LAK run on In4Se3S2 (space group C2/m, No. 12) finished: D(E) averaged from about 0.2 eV below to about 0.2 eV above E_F = 0.236 states/eV per atom
r2SCAN run on Ba4Co (space group Fdd2, No. 43) finished: volume per atom = 50 Å³ per atom
PBEsol run on ZrTaN2 (space group Pmma) finished: D(E) averaged from about 0.2 eV below to about 0.2 eV above E_F = 0.401 states/eV per atom, Hill shear modulus = 169.9 GPa, modulus of elasticity (Hill average) = 430.8 GPa, ν_VRH = 0.268, polycrystalline longitudinal elastic wave velocity v_l = 6.891 km s⁻¹, speed of sound (shear waves, polycrystal) = 3.880 km s⁻¹
PBEsol+DMFT run on Fe2Co5Ni2Si (space group P4/mmm) finished: max. long-lived d moment (PM state) = 1.180 Bohr magnetons, largest instantaneous d-shell moment m_inst = 2.110 Bohr magnetons, mass enhancement m*/m = 2.155
r2SCAN run on Mg3La4Sn (space group R-3m, No. 166) finished: volume per atom = 31 Å³ per atom
WC run on CsFeF6 (space group R-3) finished: net magnetic moment μ = 0.4 μ_B/atom
WC run on nickeline (NiAs) (space group P63/mmc, No. 194), (10-10)-plane biaxial strain: +1.5% finished: volume per atom = 14 Å³ per atom [measured: unstrained NiAs (P63/mmc): volume 14.07 Å³/atom (diffraction)]
HSE06 run on Mg2Zn5O7 (space group Imm2, No. 44), Imm2 atomic arrangement with 48% mixed pairs finished: E_f = -1.9 eV per atom
PET-OMAD-S (machine-learned potential) run on Sn3S2Se (space group C2/c, No. 15) finished: volume per atom = 24 Å³ per atom
LDA run on ordered In0.875Ga0.125Sb (space group P-4m2, No. 115), +1.6% strain applied along the [110] axis finished: energy relative to the unstrained structure = 1.027 meV/atom, longitudinal stress in uniaxial tension (+) or compression (−) = 0.672 GPa
PBEsol run on alpha-MoB2 (space group P6/mmm) finished: bulk elastic modulus = 320 GPa [measured: bulk modulus 317 GPa (powder, synchrotron XRD in a diamond anvil cell to 32.1 GPa)]
HSE06 run on NbWCo9Cu (space group R3m) (remark: doubtful: the cell isn't fully relaxed) finished: volume per atom = 13 Å³ per atom
MACE-MPA-0 (machine-learned potential) run on NbCrPt6 (space group P-6m2, No. 187) finished: Hill shear modulus = 83.34 GPa, modulus of elasticity (Hill average) = 223.5 GPa, elastic constant C11 = 384.0 GPa, elastic constant C12 = 184.8 GPa, elastic constant C13 = 153.7 GPa, elastic constant C33 = 357.6 GPa
r2SCAN run on CdInAsTe (space group R3m, No. 160) (remark: without LO-TO splitting) finished: maximum zone-center phonon frequency (no LO-TO splitting) = 202 cm⁻¹
r²SCAN-L run on Al5Cd (space group Pmma), on the lattice of Al5Zn finished: calculated energy band gap = 0.0 eV
r2SCAN run on Ir2NiCuAl6 (space group Amm2, No. 38) finished: volume per atom = 14 Å³ per atom
SevenNet-l3i5 (machine-learned potential) run on Sn3S2Te4 (space group P3m1, No. 156) (remark: doubtful: it includes the strain energy of another functional's geometry) finished: E_f = -0.1 eV per atom
PBEsol run on Co3AuN (space group P-4m2, No. 115) (remark: not the ground state) finished: mass per unit volume = 12.05 g/cc, mean NN distance = 2.034 Å, unit cell dimension a = 3.758 Å, cell length c = 3.784 Å, mean distance d_avg of the 2 nearest atoms from the Co site = 1.884 Å
r2SCAN run on LiSc2BiO6 (space group R3), -0.75% biaxial strain in the (0001) plane finished: energy relative to the unstrained structure = 1.111 meV/atom, direction-averaged in-plane stress σ_ip (positive for tension) = -2.046 GPa
PBEsol run on Sn5Ge10C (space group P3m1, No. 156) finished: E_f = 0.3 eV per atom
SevenNet-0 (machine-learned potential) run on Mg2In3 (space group R-3m, No. 166) finished: minimum optical phonon frequency ω_min at the Γ point (imaginary modes negative) = 31.48 cm⁻¹
r²SCAN+rVV10 run on Ta2MoSe4Te2 (space group P3m1, No. 156), (0001)-plane biaxial strain: +1.5% finished: strain perpendicular to the (0001) plane = -0.442 %
HSE06 run on Cd7HgSeTe7 (space group Pmm2) finished: calculated minimum vertical band gap = 1.097 eV
PBEsol run on AuCu2GaS4 (space group Ama2, No. 40) finished: D(E) averaged from about 0.4 eV below to about 0.4 eV above E_F = 0.544 states/eV per atom, relative energy vs. I-42m ordering = 2.339 meV/atom
LDA run on MgPd5Hg2 (space group I4/mmm, No. 139) (remark: doubtful: it includes the strain energy of another functional's geometry) finished: E_f = -0.4 eV per atom
HSE12 run on Mg2AgAl (space group P63/mmc, No. 194), in the unit cell of Mg2CuAl finished: calculated energy band gap = 0.0 eV
r2SCAN run on anatase TiO2 (space group I41/amd, No. 141), -0.5% strain applied along the [100] axis finished: median photon energy hν for optical transitions = 5.899 eV, energy relative to the unstrained structure = 0.259 meV/atom, longitudinal stress in uniaxial tension (+) or compression (−) = -1.295 GPa
HSE06 run on MnRu4Pb3 (space group I4/mmm, No. 139), +1.6% equibiaxial strain in (001), other strain components zero finished: calculated energy band gap = 0.0 eV
r2SCAN run on CoNiMn2 (space group P-6m2) (remark: doubtful: two programs disagree under PBEsol) finished: E_f = 0.4 eV per atom
SevenNet-0 (machine-learned potential) run on ZrTi2NbN4 (space group R3m, No. 160) finished: bulk elastic modulus = 268 GPa
PBEsol run on NbW2Mo3Co7 (space group R3m, No. 160), (0001)-plane biaxial strain: -2.4% finished: volume per atom = 12 Å³ per atom
SCAN run on CdO (space group Fm-3m) finished: D(E) averaged from about 0.2 eV below to about 0.2 eV above E_F = 0.077 states/eV per atom